Calculated properties

formula; symmetry; theory; atomic volume [Å^3/atom]; experimental value
tetragonal VFeSbO6; P42nm, No. 102; r²SCANh; 10.5; -
tetragonal AgSrTeF; P4/nmm, No. 129; r²SCAN+rVV10; 22.3; -
tetragonal Nb3Ti5; P4/mmm, No. 123; DFT-PBEsol; 16.8; -
monoclinic V6GeC3; P21/m, No. 11; DFT-r2SCAN; 11.0; -
tetragonal CoFe4Si; P4/mmm, No. 123; DFT-r2SCAN; 11.2; -
Sr7Bi3O2; I4/mmm; DFT-r2SCAN; 30.3; -
trigonal Sm2O2CN2; P-3m1, No. 164; DFT-r2SCAN; 15.0; -
HoRu2Si2; I4/mmm; DFT-r2SCAN; 16.4; volume 16.37 Å³/atom (diffraction)
monoclinic Sr2P2S6; P21/c, No. 14; r²SCANh; 24.2; -
rhombohedral TmKO2; R-3m, No. 166; DFT-r2SCAN; 15.3; -
V3GeC2; P63/mmc; DFT-r2SCAN; 10.8; -
scheelite-type YAsO4; I41/a, No. 88; r²SCAN+rVV10; 11.6; YAsO4 (I41/amd): volume 12.40 Å³/atom (diffraction)
Ni3RhSi4; Pm; DFT-r2SCAN; 12.4; -
SiSeS; C2/m; r²SCAN+rVV10; 26.3; -
tetragonal WOI2Br; P42/mnm, No. 136; DFT-HSE06; 32.0; -
CuPt2S4; P2/m; HSEsol; 17.4; -
monoclinic VCuO3; C2/c, No. 15; r²SCAN+U; 12.2; -
rhombohedral Ga3Pt3Mg; R3m, No. 160; DFT-r2SCAN; 16.1; -
Ra5Ta4O15; P-3m1; DFT-r2SCAN; 15.1; -
monoclinic W2ZrO8; C2/c, No. 15; r²SCAN+rVV10; 12.7; W2ZrO8 (P213): volume 17.44 Å³/atom (diffraction)
Zn2GeSiAs4; I-4; DFT-HSE06; 22.2; -
tetragonal ZrSiTe; P4/nmm, No. 129; DFT (LDA); 20.3; volume 21.66 Å³/atom (295 K, diffraction)
monoclinic Ir2Ca2Si2B; C2/m, No. 12; DFT-r2SCAN; 17.7; -
cubic Zn4MgCa; F-43m, No. 216; DFT-r2SCAN; 17.9; -
orthorhombic Ga6Co5; Immm, No. 71; DFT-PBEsol; 12.2; -
monoclinic Pt8ScP2; C2/m, No. 12; DFT-r2SCAN; 16.1; -
Ge7Si25; P1; DFT-r2SCAN; 20.7; -
cubic Al2CuTc; Fm-3m, No. 225; DFT-r2SCAN; 13.3; -
orthorhombic Dy4CaBaO8; Pmc21, No. 26; PBE0; 14.8; -
orthorhombic GaMgLaO4; Pnma, No. 62; DFT-r2SCAN; 13.8; -
rhombohedral Zn5Se4S; R3m, No. 160; DFT-r2SCAN; 22.1; -
Sc8N5; R-3m; DFT-r2SCAN; 14.6; -